* CuGa$_3$P$_2$S$_2$ [P-4m2]: DFT-PBEsol calculated minimum direct band gap 0.683 eV
* Ba$_2$Bi$_3$ [Immm]: DFT (LDA) density of states within about 0.2 eV of the Fermi energy 0.478 states/eV per atom
* CuN$_2$P [I-42d], under biaxial strain of -2.4% in the (110) plane, other dimensions fixed: DFT-PBEsol energy relative to the unstrained structure 19.77 meV per atom, mean in-plane stress σ$_∥$ (positive = tensile) -14.70 GPa
* AlBiO$_3$ [C2/m], under biaxial strain of +2% in the (001) plane, other dimensions fixed: SevenNet-0 (machine-learned potential) energy relative to the unstrained structure 6.616 meV per atom, mean in-plane stress σ$_∥$ (positive = tensile) 4.057 GPa
* CuLaY$_2$ [P4mm]: BEEF-vdW (remark: doubtful) average electron speed at the Fermi level 2.454 10⁵ m/s
* AuCrS2 [R-3m], +2% biaxial strain in the (10-10) plane: PET-OMat-S (machine-learned potential) volume 20 Å^3/atom [experimental value: unstrained AuCrS2 (R3m): volume 18.78 Å³/atom (diffraction)]
* hexagonal indium(III) nitride, +1.5% strain applied along the [1-100] axis: DFT (r2SCAN) volume 16 Å^3/atom [experimental value: unstrained InN (P63mc): volume 15.39 Å³/atom (diffraction)]
* CaP$_2$PdRh [I-4m2], at the lattice parameters of CaPdNiP$_2$: DFT-PBEsol room-temperature resistivity 22 micro-ohm cm
* C$_2$Ta$_2$Ti [Immm], at the lattice parameters of HfTa$_2$C$_2$: PET-OMAD-S (machine-learned potential) (remark: without LO-TO splitting) highest phonon wavenumber at q = 0 (without LO–TO splitting) 637 cm⁻¹
* LuTaN2O [Ima2], on the lattice of LaTaN2O: DSH+SOC calculated minimum direct band gap 2.957 eV
* B20 chromium monogermanide: PBEsol+DMFT max. long-lived d moment (PM state) 0.913 μ_B, largest instantaneous d-electron local moment 2.197 μ_B, QP mass enhancement 1.974
* Mg2CdSe3 [Cc]: DFT (LDA) formation energy -1.0 eV atom⁻¹